Calculations on PbS₂Sn [P2₁/m] with hybrid DFT (HSE06) (remark: doubtful: the cells may differ in a second way, such as a distortion that only some of them made, so their differences needn't come from the stated change) yield a theoretical E_gap of 1.14 eV. In the lab, PbS2Sn (Pnma) shows an optical gap of 1.05 eV.
With PBE+D3(BJ), we obtain for a two-dimensional (2D) nanosheet of 2H ε-GaSe (4 layers thick) a mean NN distance of 2.461 Å, a thickness d from the bottommost to the topmost atom of 28.61 Å and an average interlayer distance d of 7.932 Å.
Calculations on a (001)-oriented face-centered tetragonal In surface (film thickness 9.1 Å) with DFT (PBEsol) (remark: doubtful) yield a density of states N(E) averaged over approximately E_F ± 0.2 eV of 0.565 states/eV per atom.
Calculations on a neutral Ir vacancy in CuIr2S4 [I41/amd] (28-atom cell, from the pure elements) with PET-OMAD-S (machine-learned potential) yield a formation energy E_f of 2.38 eV.
Calculations on Ge at the B position (site 3 of 5) in As₃B₅GaP₃ [P3m1] (1 out of 15) with DFT (r2SCAN) yield a density of states N(E) averaged over approximately E_F ± 0.4 eV of 0.118 states/eV per atom.
Calculations on Ga₂N₃Y [Cmc2₁] with hybrid DFT (HSE06) yield a theoretical E_gap of 3.69 eV.
With DFT-LDA, we obtain for a (100)-oriented F₄HgZn surface [Cmmm] (film thickness 3.5 Å) a theoretical E_gap of 0.70 eV.
With DFT-LDA, we obtain for SSb₄Se₅ [Pmn2₁] a conduction-band effective mass of 0.37 m_e.
Calculations on Sn at the Al position (site 2 of 3) in Al₃GaO₆ [R3] (with 8.33% tin) with DFT (PBE) yield a theoretical largest gap near E_F of 3.204 eV and a theoretical gap between the highest occupied and lowest unoccupied levels of 0.000 eV. As measured, Al3GaO6 (alloy, R-3c) has a band gap of 7.88 eV (film, XPS energy-loss onset).
Calculations on the neutral La vacancy in LaNiSi [I4₁md] (supercell size: 30 atoms) with DFT-LDA yield a mean radial displacement of the defect's first coordination shell (positive outward) of 0.005 Å and a largest atomic shift in the host crystal of 0.067 Å.
With DFT (PBEsol), we obtain for a neutral interstitial H atom in IrO₄Ti [Cmmm] (24-site supercell, all Δμ = 0 relative to the elemental phases) a formation energy E_f of -0.50 eV.
Calculations on a (001)-oriented Al₄Ni₃ surface [C2/m] (film thickness 9.0 Å) with DFT (PBEsol) yield a mean NN distance of 2.377 Å, a film thickness measured between the outermost atomic centers of 7.415 Å and a smallest interatomic separation of 2.340 Å.